{"compound": "hexagonal tin germanide SnGe", "space_group": "P6₃mc", "system": "-1.2% [0001] uniaxial strain", "method": "MACE-MPA-0 (machine-learned potential)", "lowest optical phonon at the zone centre (negative if imaginary) [cm⁻¹]": 49.16}
{"compound": "ZrNCl", "system": "sheet, -1.5% uniaxial strain in its plane, at right angles to a shortest lattice vector", "method": "r2SCAN meta-GGA", "electron affinity [eV]": 4.72}
{"compound": "B2 NiAl", "space_group": "Pm-3m", "lab value": "volume = 11.96 Å³/atom (diffraction)", "method": "DFT-LDA", "volume [Å³ per atom]": 11.4}
{"compound": "L11 CuNi", "space_group": "R3̄m", "method": "DFT (PBE)", "density of states within about 0.2 eV of the Fermi level [states/eV per atom]": 0.861, "mean Fermi velocity [10⁵ m/s]": 3.477}
{"compound": "tetragonal BaTiO3", "space_group": "P4mm", "system": "-1.5% biaxial strain in the (001) plane", "method": "PET-OMAD-S (machine-learned potential)", "energy relative to the unstrained cell [meV/atom]": 5.025, "mean in-plane stress, positive in tension [GPa]": -4.174}
{"compound": "rhombohedral BaSrAsI", "space_group": "R3m", "method": "HSE06@PBE", "theoretical smallest direct gap [eV]": 2.026}
{"compound": "trigonal yttrium scandium gallium nitride YScGaN₃", "space_group": "P3m1", "method": "DFT (PBE)", "volume [Å³ per atom]": 12.0}
{"compound": "CoNiCu", "space_group": "P3m1", "method": "EAM (force field)", "remark": "without LO-TO splitting", "highest zone-center phonon frequency [cm⁻¹]": 271}
{"compound": "trigonal Ge₂Si₃C₃Sn₂", "space_group": "P3m1", "method": "rev-vdW-DF2", "lattice constant a [Å]": 3.318, "lattice constant c [Å]": 17.75, "density [g/cm³]": 4.933, "mean distance to the nearest neighbour [Å]": 2.078}
{"compound": "orthorhombic intermetallic TiTa", "space_group": "Cmmm", "method": "DFT (PBE)", "density of states at the Fermi level [states/eV per atom]": 1.865, "mean Fermi velocity [10⁵ m/s]": 3.411}
{"compound": "cubic rubidium tungsten oxide RbW₂O₆", "space_group": "Fm3̄m", "system": "(001) in-plane biaxial strain of +3%", "method": "vdW-DF-cx", "volume [Å³ per atom]": 13.9}
{"compound": "rhombohedral hafnium tantalum carbide Hf₄TaC₅", "space_group": "R3̄m", "method": "PET-OMAD-S (machine-learned potential)", "remark": "without LO-TO splitting", "highest zone-center phonon frequency [cm⁻¹]": 680}
{"compound": "trigonal Ga₂AlP₂As", "space_group": "P3m1", "method": "DFT (PBE)", "hole mass (harmonic mean over directions) [m_e]": 0.177, "shear modulus (Hill average) [GPa]": 46.44, "Young's modulus (Hill average) [GPa]": 115.0, "elastic constant C11 [GPa]": 143.2, "elastic constant C12 [GPa]": 42.30}
{"compound": "CaMgCo2Al8", "space_group": "Cmmm", "method": "DFT (PBE)", "formation energy [eV per atom]": -0.31}
{"compound": "TaNb2W4Al", "space_group": "P4/mmm", "system": "+3.6% biaxial strain in the (110) plane", "method": "PET-MAD-S 1.6 (machine-learned potential)", "energy relative to the unstrained cell [meV/atom]": 37.01, "mean in-plane stress, positive in tension [GPa]": 9.607}
{"compound": "hexagonal intermetallic SrLiSn", "space_group": "P6₃/mmc", "system": "(0001) in-plane biaxial strain of +0.5%", "method": "DFT (PBEsol)", "strain normal to the (0001) plane [%]": -0.275}